{"formula": "NbCuAl", "sg": "#107", "xc": "HSE06", "remark": "doubtful: it includes the strain energy of another functional's geometry", "formation enthalpy [eV per atom]": -0.26}
{"formula": "YScIn4N6", "sg": "#12", "xc": "mBJ", "CBM effective mass [m0]": 0.18}
{"formula": "Mo3Al2C", "sg": "#213", "xc": "OFR2", "near-Fermi-level density of states (DOS, window half-width ≈ 0.4 eV) [states/eV per atom]": 0.669}
{"formula": "BeZn3Se3S", "sg": "#160", "xc": "PBEsol", "static dielectric constant": 9.5}
{"formula": "NbRu2Al", "sg": "#225", "case": "point defect Fe_Ru, substituted fraction x = 1/16", "xc": "r2SCAN", "ΔE_sub [eV]": 1.25}
{"formula": "Mg5Ga4Al4", "sg": "#2", "case": "point defect v_Mg^{0} (4-fold site), 26-atom simulation cell", "xc": "v2-sregTM", "near-Fermi-level density of states (DOS, window half-width ≈ 0.4 eV) [states/eV per atom]": 0.426}
{"formula": "LiBa3Nb2O9", "sg": "#164", "xc": "PBEsol", "near-Fermi-level density of states (DOS, window half-width ≈ 0.4 eV) [states/eV per atom]": 0.669}
{"formula": "CsAuC2", "sg": "#12", "xc": "r2SCAN+rVV10", "calculated Eg [eV]": 2.00}
{"formula": "MnVSn2Se8", "sg": "#2", "xc": "HSE06", "remark": "not the ground state", "near-Fermi-level density of states (DOS, window half-width ≈ 0.4 eV) [states/eV per atom]": 0.350, "spin polarization near EF [%]": 45.20, "highest spin moment of any atom [μ_B]": 3.833}
{"formula": "VNi5As", "sg": "P4/mmm", "xc": "HSE12", "total magnetic moment per atom [μB/atom]": 0.29}
{"formula": "TiRuCoAl", "sg": "F-43m", "xc": "SevenNet-0 (machine-learned potential)", "remark": "without LO-TO splitting", "highest phonon wavenumber at q = 0 (without LO–TO splitting) [cm-1]": 273}
{"formula": "Co6BSn2", "sg": "Fm-3m", "case": "(111) surface, 17.2 Å film", "xc": "r2SCAN+rVV10", "total magnetic moment per atom [μB/atom]": 0.76}
{"formula": "Ag3Al", "sg": "#15", "case": "(001) slab, 4.7 Å thin film", "xc": "HSEsol", "calculated Eg [eV]": 0.00}
{"formula": "Se2S", "sg": "P21", "case": "neutral S vacancy, 48-atom cell, S-rich", "xc": "r2SCAN+D3(BJ)", "formation energy [eV]": 1.23}
{"formula": "Sr2Pt3Sn", "sg": "#166", "case": "point defect K_Sr, substituted fraction x = 1/8", "xc": "r2SCAN+rVV10", "near-Fermi-level density of states (DOS, window half-width ≈ 0.4 eV) [states/eV per atom]": 0.409}
{"formula": "Sc5Rh4Sn", "sg": "#123", "case": "(110) slab, 8.9 Å thin film", "xc": "r2SCAN", "near-Fermi-level density of states (DOS, window half-width ≈ 0.2 eV) [states/eV per atom]": 0.688}
{"formula": "CsPbBr3 (caesium lead bromide)", "sg": "#63", "xc": "r2SCAN", "unit-cell parameter a [Å]": 4.511, "b-axis lattice constant [Å]": 14.88, "lattice parameter c [Å]": 11.59}
{"formula": "V2Nb2C3Si", "sg": "P3m1", "xc": "PBEsol", "near-Fermi-level density of states (DOS, window half-width ≈ 0.4 eV) [states/eV per atom]": 0.544, "Voigt–Reuss–Hill shear modulus [GPa]": 145.6, "E_VRH [GPa]": 366.2, "C11 [GPa]": 426.6, "C12 [GPa]": 165.5, "C13 [GPa]": 178.1}
{"formula": "ZnSe", "sg": "Fm-3m", "xc": "MACE-MPA-0 (machine-learned potential)", "compression modulus [GPa]": 71, "experiment": "ZnSe (F-43m): bulk modulus 64.9 GPa (polycrystal, ultrasonic pulse-echo overlap)"}
{"formula": "Ba2V3O9", "sg": "#4", "case": "point defect Bi_V (site 3 of 3), substituted fraction x = 1/6", "xc": "r2SCAN", "unit-cell parameter a [Å]": 7.934, "b-axis lattice constant [Å]": 6.442, "lattice parameter c [Å]": 9.328, "average distance from the impurity site to its closest neighbour [Å]": 2.126, "change in average atomic volume [%]": 4.039}
{"formula": "Rb2PdH6", "sg": "#225", "case": "point defect v_H^{0}, 36-atom simulation cell", "xc": "MS-B86bl", "calculated largest energy gap near the Fermi level [eV]": 2.001, "calculated occupied-unoccupied gap [eV]": 1.161}
{"formula": "In2TaNbO8", "sg": "P2", "xc": "MACE-MPA-0 (machine-learned potential)", "compression modulus [GPa]": 160}
{"formula": "Pt4Ni5", "sg": "#139", "case": "(100) slab, 7.8 Å thin film", "xc": "HSE06", "calculated Eg [eV]": 0.00}
{"formula": "Y2RhPd", "sg": "#225", "xc": "PBEsol", "near-Fermi-level density of states (DOS, window half-width ≈ 0.2 eV) [states/eV per atom]": 0.496, "average Fermi velocity [10⁵ m/s]": 6.812}